Compound, Space group, System, measured, Method, Remark, Result
Ba2InSbO6, P4/mmm, -, -, MACE-MPA-0+D3(BJ) (machine-learned potential), -, elastic constant C44 70.09 GPa; Poisson's ratio (Hill average) 0.234; longitudinal speed of sound in a polycrystal 5.679 km/s; transverse speed of sound in a polycrystal 3.345 km/s; elastic Debye temperature 450.4 K
Li3Al2Bi2, C2/m, biaxially strained by +1% in the (010) plane, -, SevenNet-l3i5 (machine-learned potential), doubtful: it relaxed to a cell whose proportions differ from the given one's by over 8%, "energy relative to the unstrained cell 0.978 meV/atom; mean in-plane stress, positive in tension 0.625 GPa"
ScBN2, Pmmn, fixed AlBN2 cell, -, rev-vdW-DF2, -, mean electron effective mass 0.66 electron masses
PrLuAgZn, P4mm, -, -, PBEsol, doubtful, formation energy -0.26 eV per atom
MgZnO2, P3m1, +1% biaxial strain in the (0001) plane, -, rigid-ion Morse (force field), -, "energy relative to the unstrained cell 1.024 meV/atom; mean in-plane stress, positive in tension 1.340 GPa"
Zn4HfSiO8, I-4, -, -, MACE-MPA-0 (machine-learned potential), without LO-TO splitting, highest zone-center phonon frequency 792 cm⁻¹
Sc2Ni2SnTe, R3m, -, -, LDA, doubtful: the gap is so narrow that the bands may be inverted, hole mass (harmonic mean over directions) 0.419 m_e
AlGaSe3, C2/m, -, -, PBEsol, -, volume 22.5 Å³ per atom
Ca2TiGeP4, I-4, -, -, PET-OMAD-S (machine-learned potential), -, elastic constant C11 118.7 GPa; elastic constant C12 64.65 GPa; elastic constant C13 33.32 GPa; elastic constant C33 31.72 GPa; elastic constant C44 1.45 GPa
ordered Sc0.5In0.5N, C2/m, biaxially strained by -0.5% in the (001) plane, -, LDA, doubtful, hole mass (harmonic mean over directions) 0.557 m_e
Ca3SbN, Pm-3m, uniaxially strained by +2% along [110], -, PW91, -, "energy relative to the unstrained cell 3.063 meV/atom; uniaxial stress, positive in tension 2.215 GPa"
TaRu2Al, P4/mmm, uniaxially strained by +1.5% along [100], -, PBE, -, "density of states within about 0.2 eV of the Fermi level 0.254 states/eV per atom; mean Fermi velocity 4.096 10⁵ m/s; energy relative to the unstrained cell 3.276 meV/atom; uniaxial stress, positive in tension 4.706 GPa"
Sb2O2Te, R3m, -, -, HSE06@PBE, -, computed smallest direct gap 1.161 eV
Mg2CeLa, Fm-3m, -, -, r2SCAN+rVV10, -, net magnetic moment 0.28 μB per atom
ordered Ga2P0.5Sb0.5Bi, I-42m, uniaxially strained by +1.5% along [001], -, PBEsol, -, mean transverse strain -0.473 %
EuTe, Fm-3m, -, "ordered moment = 6.94 μB (NaCl type, for Eu, extrapolated to 0 K)", RPBE+U, -, largest spin moment on one atom 6.867 μB
Sc3InAlN5, R3m, -, -, rSCAN, -, computed band gap 1.27 eV
V5B2Si T2 phase, -, uniaxially strained by -1% along [001], unstrained V5B2Si (I4/mcm): volume = 11.38 Å³/atom (diffraction), r2SCAN, -, volume 11.0 Å³ per atom
Co2NF, R3m, -, -, rev-vdW-DF2, -, lattice constant a 2.996 Å; lattice constant c 17.00 Å; density 5.690 g/cm³; mean distance to the nearest neighbour 1.864 Å
AgIn5S8, F-43m, -, -, PBEsol, -, volume 22.6 Å³ per atom
InGa2N3, P3m1, -, -, LDA, -, elastic Debye temperature 509.1 K
TiZrMoSi6, P2, -, -, WC, -, formation energy -0.60 eV per atom
hexagonal BN, -, biaxially strained by +1.5% in the (0001) plane, "unstrained BN (hexagonal, P63/mmc): band gap = 6.0 eV", LDA, -, computed band gap 3.25 eV
InAl5P2As4, Pmm2, biaxially strained by -1.2% in the (010) plane, -, PBEsol, -, "hole mass (harmonic mean over directions) 0.256 m_e; energy relative to the unstrained cell 3.126 meV/atom; mean in-plane stress, positive in tension -1.789 GPa"
Ru5NiGe3Si3, Imm2, uniaxially strained by +2.4% along [010], -, r2SCAN, -, lattice constant a 4.136 Å; lattice constant b 12.87 Å; lattice constant c 5.856 Å; density 9.232 g/cm³; mean distance to the nearest neighbour 2.523 Å; shortest distance from Si to its first shell of neighbours 2.515 Å
BaCa2F6, P-3m1, "P3m1 chemical order, 33% hetero-pairs", -, PET-MAD-S 1.6+D3(BJ) (machine-learned potential), -, volume 15.4 Å³ per atom
Mo2SSe2Te, P3m1, P3m1 order with 23% unlike pairs, -, r2SCAN+D3(BJ), -, volume 20.9 Å³ per atom
AgV5O8, Pmna, -, -, PBE+U, -, largest spin moment on one atom 1.950 μB
Ti5VC6, C2/m, -, -, PBEsol, -, lattice constant a 5.226 Å; lattice constant b 9.054 Å; lattice constant c 5.227 Å; density 5.161 g/cm³; mean distance to the nearest neighbour 2.119 Å; β of the conventional cell 109.5 °
antiperovskite Sr3NSb, Pm-3m, -, -, PBEsol, without LO-TO splitting, highest zone-center phonon frequency 237 cm⁻¹
HfSnTe4, Imma, -, -, MACE-MPA-0 (machine-learned potential), -, shear modulus (Hill average) 7.50 GPa; Young's modulus (Hill average) 19.88 GPa; Poisson's ratio (Hill average) 0.325; longitudinal speed of sound in a polycrystal 2.112 km/s; transverse speed of sound in a polycrystal 1.076 km/s; elastic Debye temperature 110.3 K
GeMgO2, P2_1/m, -, -, PBEsol, -, hole mass (harmonic mean over directions) 1.057 m_e; highest zone-centre vibration of the computed cell 673.1 cm⁻¹